* SrFe6Sb [P-1, no. 2]: DFT (r2SCAN) volume 18 Å³/atom
* La11V12O36 [P1, no. 1]: r2SCAN+U volume 12 Å³/atom
* MoO2 [I41/amd]: r2SCAN+U volume 13 Å³/atom [experiment: MoO2 (P21/c): volume 10.83 Å³/atom (diffraction)]
* Rb4KBaMg8Ga8(NO)F48·2H2O [P1, no. 1]: DFT (r2SCAN) volume 14 Å³/atom